Computed values

With hybrid DFT (HSE06), we obtain for NiBi2 in C2/m (+2.4% [001] uniaxial strain) a calculated energy band gap of 0.00 eV.
With PET-OMat-S (machine-learned potential), we obtain for WC-type TaC in P-6m2 a min. optical phonon freq. at Γ (imag. as negative) of 414.1 cm-1.
With DD-r2SCANH, we obtain for KBeSb in P63/mmc a calculated energy band gap of 1.59 eV.
With PET-MAD-S 1.6 (machine-learned potential), we obtain for BaCa3Ge8 in R32 (-1.5% [0001] uniaxial strain) a min. optical phonon freq. at Γ (imag. as negative) of -51.43 cm-1.
With hybrid DFT (HSE06), we obtain for Sc2SeTe in R-3m a N(E) within ~0.2 eV of EF of 0.427 states/eV per atom and a Fermi velocity averaged over the Fermi surface of 3.892 10⁵ m/s.
Calculations on NiAsS in Pmn21 with DFT (r2SCAN) yield a N(E) within ~0.2 eV of EF of 0.594 states/eV per atom, a free-carrier plasma energy averaged over all directions of 4.015 eV and a direction-averaged ρλ of 12.50 10⁻¹⁶ Ω m².
With rVV10, we obtain for Sb2Se2Te in R3m (-1% [0001] uniaxial strain) a volume per atom of 29.9 Å^3/atom. Experiment gives unstrained Sb2Se2Te (R3m) a volume of 28.79 Å³/atom (diffraction).
Calculations on GdSiO in C2/m (-2% [11-20] uniaxial strain) with DFT (r2SCAN) yield a maximum zone-centre phonon frequency ω_max of the modelled cell of 505.9 cm-1, a largest single-site spin moment (m_max) of 6.901 μ_B, an E(ε) − E(0) of 3.853 meV/atom and a tension-positive uniaxial stress of -3.474 GPa.
With PET-OMAD-S (machine-learned potential), we obtain for Ti2NbIr in Ama2 a ΔHf of -0.55 eV/atom.
Calculations on SrCaAsI in R3m with hybrid DFT (HSE06) yield a ΔHf of -1.61 eV/atom.
Calculations on BaScCuSe3 in Cmcm with PET-MAD-S 1.6 (machine-learned potential) yield a ΔHf of -1.75 eV/atom.
Calculations on SrCa3Ge4 in Cm with PET-OMAD-S (machine-learned potential) (remark: without LO-TO splitting) yield a highest optical phonon frequency at Γ of 212 cm-1.
With hybrid DFT (HSE06), we obtain for RhPt2Ga2 in P-3m1 a volume per atom of 15.4 Å^3/atom.
Calculations on Al4RhNi in I422 with PET-OMat-S (machine-learned potential) (remark: without LO-TO splitting) yield a highest optical phonon frequency at Γ of 377 cm-1.
Calculations on Ba3SrPb2S8 in C2 (using the Ba3SrSn2S8 cell parameters) with rev-vdW-DF2 yield a calculated energy band gap of 1.41 eV.
Calculations on Na2TlPSe4 in I-42m with DFT (r2SCAN) yield a volume per atom of 28.3 Å^3/atom.